Computed values

1. Y2Se2HI (Pmm2, no. 25), biaxial ε∥ = +3%, (010) plane: DFT-PBEsol lattice parameter along the a axis 3.876 angstrom, b-axis lattice constant 3.847 angstrom, cell length c 9.862 angstrom, crystallographic density Dx 5.236 g/cm³, average nearest-neighbor distance ⟨dNN⟩ 2.557 angstrom, smallest first-neighbour distance of iodine 2.998 angstrom
2. Sr2Hf2O5Te (I422, no. 97), at a pressure of 6 GPa: DFT-r2SCAN electron band mass 0.91 mₑ
3. In8PAs7 (R3, no. 146): PET-OMat-S+D3(BJ) (machine-learned potential) shear modulus (VRH average) 25.37 GPa, Hill Young's modulus EH 65.90 GPa, elastic stiffness c11 88.62 GPa, elastic stiffness c12 38.80 GPa, elastic stiffness c13 37.43 GPa, elastic stiffness c33 86.51 GPa
4. WMoN2 (Cc, no. 9), -3% biaxial strain in (001), no Poisson relaxation: DFT-r2SCAN average nearest-neighbor distance ⟨dNN⟩ 2.125 angstrom, smallest first-neighbour distance of nitrogen 2.116 angstrom, maximum first-shell bond length around nitrogen 2.198 angstrom
5. nickel selenide (F-43m, no. 216): DFT-PBEsol calculated electronic band gap 0.00 eV
6. LiPSe2 (Cc, no. 9), biaxial ε∥ = +1.6%, (100) plane: DFT-PBEsol average volume per atom 20.8 Å^3/atom
7. Ga4PAs3 (Amm2, no. 38), +3.6% [100] uniaxial strain: HSE06@PBE calculated electronic band gap 0.81 eV; vs lab value: Ga4PAs3 (alloy, F-43m): band gap = 1.72 eV (film, photoluminescence)
8. GeSc4Te7 (P-3m1, no. 164): DFT-PBEsol calculated electronic band gap 0.47 eV